With DFT-r2SCAN, we obtain for hcp Pt [P63/mmc] (no spin) a volume per atom of 15.4 Å3/atom. As measured, Pt (Fm-3m) has a volume of 15.08 Å³/atom (diffraction).

With DFT-r2SCAN, we obtain for orthorhombic Mg<sub>5</sub>SrGe<sub>2</sub> [Immm] a volume per atom of 23.4 Å3/atom.